Calculated properties

Calculations on sulfur-site nitrogen in ordered Hg₀.₅Cd₀.₅S₀.₅Te₀.₅ in R3m (1-in-7 replacement) with HSE06 yield a theoretical ε(lowest unoccupied) − ε(highest occupied) of 0.000 eV.
With r2SCAN+rVV10, we obtain for the (1 0 0) surface plane of Sr₂MnTeO₆ in I4/m (film thickness 5.6 Å) (remark: not the ground state) a magnetization M of 0.30 Bohr magnetons per atom.
When undoped ZnSnAs2 (I-42d) is measured, the band gap is 0.75 eV. Calculations on tin-site lead in chalcopyrite zinc tin arsenide (1-in-8 replacement) with HSE06 yield a theoretical largest gap near E_F of 0.508 eV and a theoretical ε(lowest unoccupied) − ε(highest occupied) of 0.508 eV.
Calculations on the (0 1 0) surface plane of iridium monosilicide (IrSi) in P2₁/c (film thickness 20.5 Å) with HISS yield a density of electronic states g(E) within roughly 0.2 eV on either side of the Fermi level of 0.116 states/eV per atom.
With HSE06, we obtain for the (1 0 0) surface plane of Ti₂NbCN₂ in I4mm (film thickness 9.1 Å) an E_vac − E_F of 3.17 eV.
Calculations on the (001) surface of Pd4Te in P-421c (11.5 Å film) with PBEsol yield a density of electronic states g(E) within roughly 0.2 eV on either side of the Fermi level of 0.671 states/eV per atom.
Calculations on ordered Sr₁.₅Ca₀.₅CuSb in P4̄m2 with SevenNet-l3i5+D3(BJ) (machine-learned potential) yield a formation energy per atom of -0.52 eV atom⁻¹.
With HSE06, we obtain for HfTi₂Mo₉ in Immm a formation energy per atom of -0.08 eV atom⁻¹.
With HSE06, we obtain for Mg6IrZn in I4/mmm a C33 of 61.86 GPa, a C44 of 62.03 GPa and a Poisson's ratio from the Hill-averaged bulk and shear moduli of 0.265.
Calculations on Ba2Mg2PbGe in Imma with rSCAN yield a density of electronic states g(E) within roughly 0.4 eV on either side of the Fermi level of 0.146 states/eV per atom.
Calculations on MgSnBi₂ in I4̄2d with PBEsol yield a formation energy per atom of 0.03 eV atom⁻¹.
With HSE06, we obtain for bismuth-site iridium in rhombohedral BiAlO₃ in R3c (with 12.5% iridium) a lattice constant a of 5.331 Å, a cell parameter along the c axis of 13.32 Å, an average bond length at the dopant site (6 nearest neighbors) of 2.155 Å and a ΔV_atom/V_atom of -1.749 %.